According to PET-OMAD-S (machine-learned potential), monoclinic In3Al3Ga2As8 (space group Pm) has a formation energy from the elements of -0.30 eV/atom.
According to DFT-LDA, the orthorhombic Rb2PdTe2 (100) surface (space group Immm) (8.0 Å thick layer) has a surface formation energy of 0.66 J m⁻².
At the HSEsol level, rhombohedral In2Ga2AlAs5 (space group R3m) shows a calculated E_gap of 0.49 eV.
According to GGA-PBE, cubic B4P3N (space group P-43m) has a direction-averaged hole mass mh (harmonic mean) of 0.280 m_e, a modulus of rigidity (Hill average) of 182.2 GPa, a polycrystalline Young's modulus (Hill) of 411.9 GPa, a highest Gamma-point phonon wavenumber of the calculated cell of 862.3 cm^-1 and a mixing energy relative to BN and BP in the F-43m structure of 344.1 meV/atom.
At the GGA-PBEsol level, a Ni-on-Ru substitution (Ni(Ru)) (site 2 of 4) in trigonal RuCo (space group P3m1) (6.25% Ni doping) shows a lattice parameter a of 2.604 Å, a c-axis length of 16.13 Å, an average nearest-neighbor distance at the 12-coordinate dopant site of 2.578 Å and an atomic volume change ΔΩ/Ω0 of -0.794 %.
According to GGA-PBE, a sheet of In2SeS (space group R3m) (1 layer) (remark: doubtful: it includes the strain energy of another functional's geometry) has a formation energy from the elements of -0.53 eV/atom.
According to HSE06@PBE, a freestanding sheet of monoclinic Ge2SSe (space group P21/m) (N = 2 layers) has a calculated smallest valence-to-conduction band gap at the same k-point of 1.975 eV. In experiments on bulk Ge2SSe (alloy, Pnma), the smallest direct gap is 1.38 eV (polarised absorption and photoreflectance).
According to GGA-PBE, the (11-20) surface of CdZnTe2 (space group P3m1) (4.5 Å film) has a VBM depth below vacuum of 5.62 eV.
According to GGA-PBE, the (010) surface of SiO2 (space group Pna21) (7.1 Å film) has an average nearest-neighbor distance of 1.600 Å, a vertical distance between the film's topmost and bottommost nuclei of 6.146 Å and a minimum interatomic distance of 1.533 Å.
At the RPBE level, the orthorhombic BaZnF4 (110) surface (space group Cmc21) (4.0 Å thick layer) (remark: doubtful: it includes the strain energy of another functional's geometry) shows a surface formation energy of 0.38 J m⁻².
At the PBEsol+D3 level, a freestanding sheet of monoclinic As2Se3 (space group P21/c) (number of layers: 1) shows a VBM depth below vacuum of 5.32 eV.
At the PBE+D3(BJ) level, monoclinic HfCl4 (space group P2/c) shows a formation energy from the elements of -1.95 eV/atom. Measurements on it find a formation enthalpy of -991.6 kJ/mol.
At the PET-OMAD-S (machine-learned potential) level, Cd2ZnTe3 (space group Pm) shows a θD from elastic constants of 176.5 K.
According to HSE, Cu substituting for Mg (site 2 of 3) in Mg2ZnO3 (space group P-6m2) (8.33% Cu) has a calculated largest energy gap near the Fermi level of 3.604 eV, a calculated energy of the lowest unoccupied state relative to the highest occupied state of 3.604 eV, a net spin magnetisation per cell of 1 Bohr magnetons and a largest on-site spin moment of 0.743 Bohr magnetons.
According to PBE+D3(BJ), a freestanding sheet of monoclinic BiSbTe3 (space group P2/m) (N = 2 layers) has an average nearest-neighbor distance of 3.038 Å, a height difference Δz between the highest and lowest atoms of 17.59 Å and a mean interlayer spacing ⟨d⟩ of 10.09 Å.
At the GGA-PBE level, zinc-blende SiC shows a compression modulus of 213 GPa. Experimentally, it has a bulk modulus of 224 GPa (β (cubic)).
According to PBE+D3, the monoclinic GaAlO3 (100) surface (space group C2/m) (17.5 Å thick layer) (remark: doubtful: it includes the strain energy of another functional's geometry) has a surface formation energy of 0.96 J m⁻².
According to GGA-PBEsol, a neutral Si vacancy in Ge4Si (space group Imma) (30-atom cell, Si-rich) has a ΔEf of 2.85 eV.
At the PET-MAD-S 1.6+D3(BJ) (machine-learned potential) level, a neutral missing Zr atom (v(Zr)) (next to 2 S and 4 Se) in monoclinic Zr2SSe3 (space group Cm) (36-atom simulation cell, with respect to the elemental phases) (remark: doubtful: the cell, or its vacuum, may be too small for this result) shows a ΔEf of 8.17 eV.
According to PET-OMAD-S+D3(BJ) (machine-learned potential), a sheet of MoSTe (space group R3m) (1 layer) has a cleaving energy of 1.08 J m⁻².
At the GGA-PBE level, a Sb-on-Se substitution (Sb(Se)) in rhombohedral AgCrSSe (space group R3m) (site fraction 1/7) shows an energy of substitution of 1.55 eV.
According to PBE+D3(BJ), a sheet of WMoSe4 (space group Pmma) (2 layers) has a conduction band minimum below the vacuum level of 3.87 eV.
At the GGA-PBEsol level, Zr4Co4BiSb3 (space group P-43m) shows a direction-averaged hole mass mh (harmonic mean) of 1.336 m_e and a mixing energy relative to ZrCoBi and ZrCoSb in the F-43m structure of 2.544 meV/atom.
At the rev-vdW-DF2 level, a freestanding sheet of monoclinic Ge2Sb4SeTe7 (space group Cm) (number of layers: 1) shows a formation energy from the elements of -0.06 eV/atom.